Crystal & Symmetry & System & Functional & Remark & Result & expt. \\
\hline
monoclinic O$_8$SnTi$_3$ & P2, monoclinic & - & HSE06 hybrid DFT & - & calculated widest gap near the Fermi level 4.061 eV; calculated gap between filled and empty levels 4.061 eV & - \\
cubic Au$_3$Se$_4$V & P-43m, cubic & - & Hartree-Fock & - & calculated widest gap near the Fermi level 6.043 eV; calculated gap between filled and empty levels 6.043 eV & - \\
monoclinic Bi$_2$O$_7$Si$_2$ & C2/m, monoclinic & Sn on the Si site, 1 of 6 replaced & TASK & - & calculated widest gap near the Fermi level 3.518 eV; calculated gap between filled and empty levels 3.518 eV & - \\
tetragonal Bi$_3$BrO$_4$ & P4/mmm, tetragonal & Pb on the Bi site (8-fold site), 1 of 12 replaced & HSE06 hybrid DFT & doubtful & calculated widest gap near the Fermi level 1.116 eV & - \\
rhombohedral Mg$_2$O$_6$ScTa & R3, rhombohedral & - & HSE06 hybrid DFT & - & calculated widest gap near the Fermi level 6.068 eV; calculated gap between filled and empty levels 6.068 eV & - \\
trigonal CaO$_2$Zn & P3$_1$21, trigonal & - & GW (G₀W₀@r²SCAN) & - & calculated widest gap near the Fermi level 4.152 eV; calculated gap between filled and empty levels 4.152 eV & - \\
CuSiO3 & Pmma & Cr substituting for Cu, 1 in 6 & rVV10 & not the ground state; doubtful & calculated widest gap near the Fermi level 0.891 eV & undoped CuSiO3 (dehydrated dioptase, R-3): band gap 3.52 eV (powder, 300 K, UV-VIS reflectance) \\
Y2ScInN4 & C2/m & neutral Y vacancy (site 2 of 2), 32-atom cell & r2SCAN meta-GGA & - & calculated widest gap near the Fermi level 1.199 eV; calculated gap between filled and empty levels 0.000 eV & - \\